{"formula": "Au1 Co2 Cu1 Pt4", "sg": "P4mm, #99", "xc": "EAM (force field)", "atomic volume [Å³/atom]": 13.7}
{"formula": "Bi1 La2 O4 Te2 Y1", "sg": "Amm2, #38", "xc": "PBEsol", "remark": "without LO-TO splitting", "highest optical phonon frequency at Γ [cm^-1]": 525}
{"formula": "Pd6 Sb1 Ta1", "sg": "P4/mmm, #123", "xc": "HSE12s", "atomic volume [Å³/atom]": 15.6}
{"formula": "Ca1 I6 K2 Pb1", "sg": "Fm-3m, #225", "case": "at the lattice parameters of K2CaPbBr6", "xc": "PBEsol+D3(BJ)", "calculated energy gap [eV]": 3.06}
{"formula": "H1 N1 Zr1", "sg": "P4222, #93", "xc": "SevenNet-l3i5 (machine-learned potential)", "relative energy E_rel (reference: F-43m ordering) [meV per atom]": 163.8}
{"formula": "Mo5 Ta2", "sg": "C2/m, #12", "xc": "PBEsol", "atomic volume [Å³/atom]": 15.9}
{"formula": "Au1 Ba1", "sg": "Pnma, #62", "case": "uniaxial [010] strain of +0.75%", "measured": "unstrained Au1 Ba1 (Pnma): volume = 32.83 Å³/atom (diffraction)", "xc": "r2SCAN", "atomic volume [Å³/atom]": 33.4}
{"formula": "Al10 Nb1 W1", "sg": "P312, #149", "xc": "HSE06", "atomic volume [Å³/atom]": 15.6}